Calculated properties

* Sn$_2$K in Imma, orthorhombic: DFT (r2SCAN) magnetization M 0.00 Bohr magnetons per atom
* Bi$_2$TeO$_6$ in Cmce, orthorhombic: hybrid DFT (HSE06) ΔE$_f$ -1.08 eV/atom
* GaInSi$_2$Te$_6$ in R3, rhombohedral: r²SCAN+rVV10 electron density-of-states effective mass 1.29 mₑ, electron effective mass in the lightest direction 0.31 mₑ, m*$_e$ along the heaviest axis 0.81 mₑ, vertical energy gap from the conduction band edge to the next band up 0.60 eV, m*$_{DOS}$,h 3.33 mₑ, effective hole mass m$_h$* along the direction of smallest mass 0.42 mₑ
* Ta2O5 in C2: the Bethe-Salpeter equation (on r²SCAN's bands) total oscillator strength density of the lowest-lying bright exciton 0.64 per nm³, ΔE$_{ST}$ 53.9 meV, BSE binding energy of the lowest singlet exciton 0.567 eV, energy separation from S$_1$ to the first bright excitonic state 0.000 meV
* NiP3 in Im-3: DFT (r2SCAN) magnetization M 0.00 Bohr magnetons per atom
* Hg$_2$MoO$_4$·H$_2$O in P$\bar{1}$, triclinic: r²SCAN+D4 mean atomic volume 14.5 Å3/atom
* SrCaRh4 in F-43m: DFT (r2SCAN) ΔE$_f$ -0.34 eV/atom
* Ag$_2$BaS$_2$ in R$\bar{3}$m, rhombohedral: r²SCAN+rVV10 mean atomic volume 24.8 Å3/atom [lab value: Ag2BaS2 (P-3m1): volume 23.97 Å³/atom (diffraction)]
* Be$_2$Zr in P6/mmm, hexagonal: DFT (r2SCAN) mean atomic volume 13.7 Å3/atom
* CsHgScSe3 in Cmcm: hybrid DFT (HSE06) calculated smallest valence-to-conduction band separation at the same k-point 2.28 eV
* Bi$_2$Hg$_2$Ba in P$\bar{3}$m1, trigonal: r²SCAN+rVV10 ΔE$_f$ -0.40 eV/atom
* ScB in R$\bar{3}$m, rhombohedral: DFT (PBEsol) logarithmic average phonon frequency ω$_{log}$ 35.0 meV, electron–phonon coupling constant times mean square phonon energy 569 meV²
* Be$_3$Ir in Pm$\bar{3}$m, cubic: DFT (r2SCAN) mean atomic volume 9.7 Å3/atom
* InTi$_3$H in Pm$\bar{3}$m, cubic: DFT (r2SCAN) ΔE$_f$ -0.34 eV/atom
* Cu$_3$PS$_4$ in I$\bar{4}$2m, tetragonal: hybrid DFT (HSE06) calculated bandgap 2.13 eV
* GeAsTe$_3$ in R$\bar{3}$, rhombohedral: r²SCAN+rVV10 density 5.85 g/cm^3, signed distance to the hull of all other phases (positive above) 5 meV atom⁻¹, E$_{coh}$ per atom 2.95 eV/atom
* AlLa$_3$Cl$_3$ in Pm$\bar{3}$m, cubic: PBEsol with the coupling to phonons Sommerfeld coefficient 4.43 mJ/(mol K²)
* SnAg$_2$Br$_6$ in Cm, monoclinic: hybrid DFT (HSE06) calculated smallest valence-to-conduction band separation at the same k-point 1.76 eV
* RbHf2N3 in I4/mmm: hybrid DFT (HSE06) calculated bandgap 2.42 eV
* CuCa$_3$H$_8$ in P4/mmm, tetragonal: DFT (r2SCAN) ΔE$_f$ -0.48 eV/atom
* BiBaCs in P6$_3$/mmc, hexagonal: hybrid DFT (HSE06) calculated smallest valence-to-conduction band separation at the same k-point 0.93 eV
* Sr2PbWO6 in P21/c: DFT (r2SCAN) ΔE$_f$ -2.55 eV/atom
* BiSrLi in F$\bar{4}$3m, cubic, element: Sr: PET-MAD, harmonic (on a structure that the potential relaxed and DFT didn't) MLIP-predicted lowest ω$_{opt}$(Γ) (< 0 if imaginary) 122 cm-1, maximum phonon frequency at Γ from a machine-learned interatomic potential (no NAC) 201 cm-1, lowest phonon frequency at cell-doubling wavevectors from a machine-learning potential (negative if imaginary) 29 cm-1, MLIP minimum phonon frequency ω$_{min}$ (negative if imaginary, otherwise 0) 0 cm-1, highest phonon wavenumber calculated with a machine-learning force field 245 cm-1, MLIP-predicted mean phonon wavenumber 124 cm-1
* Na5Li3Nb8O24 in R3: evGW0 calculated bandgap 5.27 eV